{"compound": "InGaSbAs", "space_group": "Cm", "system": "at 0.5 GPa", "method": "GGA-PBEsol", "calculated band gap [eV]": 0.0}
{"compound": "InGa4AlAs6", "space_group": "Pmm2, No. 25", "system": "on the lattice of InGa4AlP6", "method": "HSE", "calculated band gap [eV]": 1.8}
{"compound": "C2H6N4Se2", "space_group": "P21/c, No. 14", "system": "at 1.5 GPa", "method": "HSE06+D3", "calculated band gap [eV]": 2.0}
{"compound": "Au2In", "space_group": "P63/mmc, No. 194", "method": "sX-LDA", "calculated band gap [eV]": 0.0}
{"compound": "ZrAu2Al", "space_group": "P63/mmc", "system": "-0.8% biaxial strain in the (0001) plane", "method": "HSE", "calculated band gap [eV]": 0.0}
{"compound": "Na5CuO2Te", "space_group": "P4/mmm, No. 123", "system": "+2.4% shear strain between [100] and [001]", "method": "DD-r2SCANH", "calculated band gap [eV]": 3.7}
{"compound": "AuAl", "space_group": "P21/m, No. 11", "system": "+0.5% uniaxial strain along [001]", "method": "HSE", "calculated band gap [eV]": 0.0, "experiment": "unstrained AuAl (monoclinic B31, P21/m): band gap = 0 eV (metallic, no gap)"}
{"compound": "zircon-type LuVO4", "space_group": "I41/amd, No. 141", "system": "+1.5% biaxial strain in the (001) plane", "method": "HSE", "calculated band gap [eV]": 4.6, "experiment": "LuVO4 (I41/amd): optical gap = 3.76 eV (at an unstated temperature, by optical absorption, on a single crystal)"}
{"compound": "AgNi2VS4", "space_group": "P-42m, No. 111", "system": "-1% biaxial strain in the (001) plane", "method": "LDA", "calculated band gap [eV]": 0.0}
{"compound": "InGa2BP4", "space_group": "P-42m, No. 111", "method": "HLE17", "calculated band gap [eV]": 1.2}
{"compound": "SiIBr2", "space_group": "C2/m, No. 12", "system": "on the lattice of GeIBr2", "method": "HSE06+D3", "calculated band gap [eV]": 4.5}
{"compound": "Pd3Al", "space_group": "I4/mmm, No. 139", "method": "BLYP", "calculated band gap [eV]": 0.0}
{"compound": "WSeTe", "space_group": "P3m1, No. 156", "system": "on the lattice of PtSeTe", "method": "HSE", "calculated band gap [eV]": 0.0}
{"compound": "CuSbN2", "space_group": "I-42d, No. 122", "method": "PBEsol+D3", "calculated band gap [eV]": 0.0}
{"compound": "U2RuGa8", "space_group": "P4/mmm", "system": "+2.4% uniaxial strain along [001], other dimensions held", "method": "PBEsol+SOC", "remark": "not the ground state; doubtful", "calculated band gap [eV]": 0.0}
{"compound": "Rb3TcO4", "space_group": "I-42m", "system": "+2% uniaxial strain along [100]", "method": "r²SCAN", "calculated band gap [eV]": 1.2}
{"compound": "WRhNi2", "space_group": "I4/mmm, No. 139", "system": "-1% biaxial strain in the (100) plane", "method": "HSE", "calculated band gap [eV]": 0.0}
{"compound": "RbBaP", "space_group": "F-43m", "system": "on the lattice of KBaP", "method": "RS-DDH", "calculated band gap [eV]": 1.9}
{"compound": "SnReS2Se2", "space_group": "Pm", "system": "at 4 GPa", "method": "rVV10", "calculated band gap [eV]": 0.0}
{"compound": "Sc4As2SbSe", "space_group": "P2/m, No. 10", "system": "+3.6% biaxial strain in the (001) plane, other dimensions held", "method": "r²SCAN", "calculated band gap [eV]": 0.0}
{"compound": "SbS", "space_group": "C2/c", "system": "at 3 GPa", "method": "HSE06+D3(BJ)", "calculated band gap [eV]": 0.7}
{"compound": "WAl5", "space_group": "R32, No. 155", "system": "-1% biaxial strain in the (10-10) plane", "method": "LDA+SOC", "calculated band gap [eV]": 0.0}
{"compound": "Ti2Sn", "space_group": "P63/mmc, No. 194", "system": "-3% uniaxial strain along [11-20]", "method": "rMS-RPBEl", "calculated band gap [eV]": 0.0}
{"compound": "LiNbO3-type ZnSnO3", "system": "+2.4% uniaxial strain along [1-100]", "method": "r²SCAN", "calculated band gap [eV]": 1.9, "experiment": "unstrained ZnSnO3 (R3c): band gap = 3.4 eV"}